Computed values

| compound | symmetry | theory | average volume per atom [Å³/atom] | measured |
|---|---|---|---|---|
| Na2CdTe2 | Ibam | r2SCAN | 32 | - |
| CaMg9Au2 | I41/amd | r2SCAN | 22 | - |
| Hf5Ga2C3 | R-3m | r2SCAN | 15 | - |
| LiTaPd6 | P4/mmm | r2SCAN | 15 | - |
| LaCuSe2 | P21/c | r²SCAN+rVV10 | 23 | volume = 23.06 Å³/atom (diffraction) |
| MgMo2O2(PO4)2 | P1 | r²SCAN+U | 13 | - |
| Ti2HgN | P63/mmc | r2SCAN | 14 | - |
| In27P26N | F-43m | r²SCAN+rVV10 | 25 | - |